Calculated properties

Hf3SSe5 (P3m1) by rVV10 → computed electronic band gap 0.46 eV
WHfK₂O₆ (Fm3̄m, cubic) by LDA → ΔEf -2.93 eV per atom
Ta2Si3C4Ge (I-4m2), -3% biaxial strain in the (110) plane by HSE06 (remark: doubtful) → energy relative to the unstrained structure 19.76 meV per atom
PbGa2S2Se2 (Cccm) by PBEsol → hole eff. mass (directional harmonic avg.) 0.472 m_0, shear modulus (VRH average) 22.42 GPa, VRH Young's modulus 56.75 GPa, Voigt-Reuss-Hill Poisson ratio ν_VRH 0.266, longitudinal sound speed in the polycrystalline material 3.550 km s⁻¹
BiCaPb₂Br₂Cl (P4/mmm, tetragonal) by LDA → density of electronic states g(E) within roughly 0.2 eV on either side of the Fermi level 0.204 states/eV per atom, shear modulus (VRH average) 13.49 GPa, VRH Young's modulus 36.09 GPa, C11 82.20 GPa, C12 18.56 GPa, C13 12.86 GPa
wolframite-type TaGaO₄, -2.4% biaxial strain in the (001) plane by GW (G₀W₀@HSE06) → computed electronic band gap 5.78 eV [experiment: unstrained TaGaO4 (P2/c): band gap = 4.61 eV (powder, diffuse reflectance)]
Sn₂BeMgP₂As₂ (P1, triclinic) by SevenNet-0 (machine-learned potential) → volume 24.1 Å3/atom
AgPdSc₂ (P4/mmm, tetragonal) by MACE-MPA-0 (machine-learned potential) → softest optical mode frequency at q = 0 (negative if unstable) 78.44 1/cm
AlGaIn₂Se₄ (C2, monoclinic) by LDA → softest optical mode frequency at q = 0 (negative if unstable) 29.70 1/cm
Zn₂Pt₃CdMg₂ (Immm, orthorhombic) by PBEsol (remark: without LO-TO splitting) → highest-frequency Γ mode without LO–TO splitting 283 1/cm
Pb₅SrTe₆ (C2/m, monoclinic), on the lattice of SrCa5Te6 by MS-B86bl → computed electronic band gap 1.02 eV
B1 SrO, +1.6% biaxial strain in the (001) plane, other dimensions held by r²SCAN+D3(BJ)-ATM → energy relative to the unstrained structure 6.113 meV per atom, average in-plane normal stress (+ tensile, − compressive) 3.430 GPa
FeSi2 (P4/mmm), -2.4% biaxial strain in the (001) plane by r2SCAN → softest optical mode frequency at q = 0 (negative if unstable) 249.4 1/cm
AgBO₂ (Cc, monoclinic) by PBEsol → static dielectric constant ε0 5.7
BaCaMg (I4mm), +2% biaxial strain in the (110) plane, other dimensions held by LDA → density of electronic states g(E) within roughly 0.2 eV on either side of the Fermi level 1.077 states/eV per atom, average vF 3.205 10⁵ m/s, energy relative to the unstrained structure 4.356 meV per atom, average in-plane normal stress (+ tensile, − compressive) 0.888 GPa
LaIrCuZn (R3m) by PBEsol → C13 60.82 GPa, C33 133.1 GPa, C44 25.09 GPa, Voigt-Reuss-Hill Poisson ratio ν_VRH 0.337, longitudinal sound speed in the polycrystalline material 3.719 km s⁻¹, polycrystalline transverse sound velocity 1.845 km s⁻¹